First-principles data

Q: What does r2SCAN-L give for YIrAl6 intermetallic (#123)?
A: The volume is 18.5 Å³/atom.

Task: estimate the LDA result for carbon bisulfide (CS2) (#64) (pressurized to 1 GPa).
Answer: mean electron mass 0.50 m_e

Q: What does PET-OMat-S (machine-learned potential) give for Co5Cu4Ge2Sb (#156) (remark: without LO-TO splitting)?
A: The top optical phonon is 252 cm-1.

Q: What does r²SCAN give for CoCu2Ti4 intermetallic (#166)?
A: The density of states within about 0.2 eV of the Fermi level is 0.854 states/eV per atom.

Task: estimate the evGW0@PBEsol result for strontium bismuth oxide (SrBi2O6) (#162) (uniaxial [11-20] strain of +2%).
Answer: computed band gap 2.75 eV
Measurements on unstrained SrBi2O6 (PbSb2O6 type, P-31m) find a band gap of 1.93 eV.

Q: What does HSE06 give for WCu8 intermetallic (#139) (in the unit cell of WIr8)?
A: The computed band gap is 0.00 eV.

Task: estimate the Hartree-Fock result for carbon dioxide (CO2) (#122).
Answer: elastic constant C33 411.7 GPa, elastic constant C44 215.1 GPa, Poisson's ratio (Hill average) 0.156, longitudinal speed of sound in a polycrystal 11.23 km/s, transverse speed of sound in a polycrystal 7.172 km/s and elastic Debye temperature 1203 K
In experiments on CO2 (Pa-3), the Poisson's ratio is 0.26 (80 K), the longitudinal speed of sound is 2.9 km/s (80 K, sound velocity measurement by Yamashita and Kato), the transverse speed of sound is 1.65 km/s (80 K, sound velocity measurement by Yamashita and Kato) and the Debye temperature is 151.8 K (calorimetric, low-temperature limit).

Task: estimate the HSE06 result for YRu2Li3 intermetallic (#191).
Answer: density of states within about 0.2 eV of the Fermi level 0.395 states/eV per atom, spin polarisation near the Fermi level -4.51 % and largest spin moment on one atom 0.872 μB

Q: What does PBEsol give for La2Pt3Ag3 (Amm2)?
A: The density of states within about 0.2 eV of the Fermi level is 0.487 states/eV per atom.

Q: What does r²SCAN give for calcium lithium arsenide (CaLiAs) (#187)?
A: The hole mass (harmonic mean over directions) is 0.743 m_e.

Task: estimate the PBEsol result for Ag3NbSeTe3 (#160).
Answer: volume 30.3 Å³/atom

Q: What does LDA give for HfZrI4Cl2 (#5) (+2% (001) biaxial strain, out-of-plane dimension fixed)?
A: The computed band gap is 0.00 eV.